{"formula": "Rb2NaVO4", "sg": "P21/m", "xc": "PBE+U", "a-axis lattice constant [Å]": 6.100, "cell parameter along the b axis [Å]": 6.140, "lattice constant c [Å]": 8.033, "β (conventional cell) [deg]": 93.10}
{"formula": "ZrTaC2", "sg": "P3m1", "xc": "PET-OMat-S (machine-learned potential)", "volume per atom [Å³/atom]": 12.1}
{"formula": "monoclinic ordered PtGe0.5Si0.5", "sg": "P21/m", "xc": "MACE-MPA-0 (machine-learned potential)", "wavenumber of the lowest-lying optical phonon at the Brillouin zone centre (negative if imaginary) [cm-1]": 29.88}
{"formula": "monoclinic ordered Ge0.5Si0.5O2", "sg": "C2", "case": "biaxially strained by +4.5% in the (001) plane", "xc": "GGA-PBE", "a-axis lattice constant [Å]": 5.402, "cell parameter along the b axis [Å]": 9.198, "lattice constant c [Å]": 8.452, "crystal density [g/cm^3]": 2.606, "nearest-neighbor distance averaged over all atoms [Å]": 1.667, "shortest center-to-vertex distance in the Ge coordination polyhedron [Å]": 1.757}
{"formula": "tetragonal ordered LaGa0.5Al0.5O3", "sg": "P4/mmm", "xc": "PET-OMat-S (machine-learned potential)", "elastic stiffness c44 [GPa]": 119.0}
{"formula": "Cd4SSeTe2", "sg": "P3m1", "case": "P3m1 order with 10% unlike pairs", "xc": "LAK", "remark": "doubtful: it includes the strain energy of another functional's geometry", "formation energy [eV atom⁻¹]": -0.71}
{"formula": "orthorhombic ordered Ga0.75Al0.25P0.25As0.75", "sg": "Amm2", "case": "under uniaxial strain of +1.6% in the [010] direction, other dimensions fixed", "xc": "GGA-PBE", "me* [m_e]": 0.05}
{"formula": "orthorhombic VAgK2Te4", "sg": "Fddd", "xc": "AM05", "volume per atom [Å³/atom]": 34.4}
{"formula": "cubic strontium difluoride", "sg": "Fm-3m", "xc": "GGA-PBEsol", "volume per atom [Å³/atom]": 16.0, "measured": "volume 15.54 Å³/atom (diffraction)"}
{"formula": "PbCdSeTe", "sg": "R3m", "xc": "GGA-PBEsol", "remark": "doubtful: it includes the strain energy of another functional's geometry", "formation energy [eV atom⁻¹]": -0.38}
{"formula": "In2Ga2NAs3", "sg": "Pm", "xc": "GGA-PBEsol", "volume per atom [Å³/atom]": 21.8}
{"formula": "CuGaW2O8", "sg": "P2", "case": "-3% biaxial strain in the (001) plane", "xc": "GGA-PBE", "calculated E_gap [eV]": 0.60}
{"formula": "monoclinic ordered Cd0.5Zn0.5Se", "sg": "Cm", "case": "biaxially strained by -0.8% in the (001) plane", "xc": "GGA-PBEsol", "harmonic mean of the directional hole effective masses [m_e]": 0.204, "strain energy [meV atom⁻¹]": 0.913, "avg. in-plane stress (+ = tension) [GPa]": -0.618}
{"formula": "monoclinic ordered AlP0.5As0.25Sb0.25", "sg": "Cm", "xc": "GGA-PBE", "calculated direct gap Eg,dir [eV]": 0.913}
{"formula": "Sn3Ge2Si", "sg": "P3m1", "xc": "MACE-MPA-0 (machine-learned potential)", "K0 [GPa]": 59}
{"formula": "tetragonal SnBaO2", "sg": "P4mm", "xc": "rev-vdW-DF2", "me* [m_e]": 0.42}
{"formula": "monoclinic ordered Sn0.25Ge0.75Se", "sg": "Pm", "case": "+0.75% [010] uniaxial strain", "xc": "GLLB-SC", "calculated E_gap [eV]": 1.18}
{"formula": "orthorhombic ordered ZnS0.5Se0.25Te0.25", "sg": "Pmm2", "case": "biaxially strained by -2% in the (010) plane", "xc": "HSE06@PBE", "calculated direct gap Eg,dir [eV]": 2.069}
{"formula": "rhombohedral ordered LiTa0.5Nb0.5O3", "sg": "R-3", "case": "+2.4% [1-100] uniaxial strain", "xc": "r²SCAN", "remark": "doubtful", "harmonic mean of the directional hole effective masses [m_e]": 1.944}
{"formula": "orthorhombic PdCo5Ge2Si", "sg": "Amm2", "xc": "GGA-PBEsol", "volume per atom [Å³/atom]": 12.0}
{"formula": "tetragonal CoMn", "sg": "P4/mmm", "case": "biaxially strained by -2% in the (110) plane", "xc": "GGA-PBEsol", "a-axis lattice constant [Å]": 2.413, "lattice constant c [Å]": 3.399, "crystal density [g/cm^3]": 9.559, "nearest-neighbor distance averaged over all atoms [Å]": 2.384, "shortest center-to-vertex distance in the Co coordination polyhedron [Å]": 2.384, "longest center-to-vertex distance in the Co coordination polyhedron [Å]": 2.432}
{"formula": "hexagonal TiSc6Te2", "sg": "P-62m", "case": "using the Sc6NiTe2 cell parameters", "xc": "GGA-PBEsol", "nearest-neighbor distance averaged over all atoms [Å]": 2.835, "average Ti-site bond length (6 nearest neighbors) [Å]": 2.666}
{"formula": "monoclinic Zn2Pb3S3Se2", "sg": "Cm", "xc": "PET-OMat-S (machine-learned potential)", "volume per atom [Å³/atom]": 28.1}
{"formula": "smithsonite (zinc(II) carbonate)", "sg": "R-3c", "case": "pressurized to 15 GPa", "xc": "r²SCAN", "me* [m_e]": 0.77}